Computed values

cubic BaTiO3 (space group Pm-3m, #221), Ni atom occupying a Ti lattice site (Ni_Ti), 1/8 substitution by PW91 (remark: doubtful: it includes the strain energy of another functional's geometry) → ΔE_sub 8.77 eV
orthorhombic Cu2MnSn (space group Cmcm, #63), (001) surface, thickness t = 8.6 Å by r²SCAN → net spin moment 1.00 Bohr magnetons per atom
C, sheet by PBE → vacuum work function 4.25 eV
cotunnite HfO2 (space group Pnma), (001) surface, 13.0 Å film by HSE06@PBE → calculated minimum direct band gap 5.703 eV; vs expt.: bulk HfO2 (monoclinic, P21/c): smallest direct gap 5.61 eV (powder, 300 K, diffuse reflectance)
monoclinic ordered Cs0.5K0.5Ag2Cl2I0.5Br0.5 (space group Pm, #6) by PBEsol → θ_D^el 94.25 K
rhombohedral HfZrCN (space group R3m, #160), neutral N antisite on the C site (N_C), +2% biaxial strain in the (0001) plane, 28-atom supercell by PBE → mean radial displacement of the defect's first coordination shell (positive outward) 0.017 angstrom, maximum host-atom displacement 0.019 angstrom
zinc-blende BP (space group F-43m, #216) by PBEsol → a-axis length 4.521 angstrom; vs expt.: a = 4.54 Å (cubic)
KSn2AsBr2 (space group P-6m2) by PBE → atomic volume 32.5 Å3/atom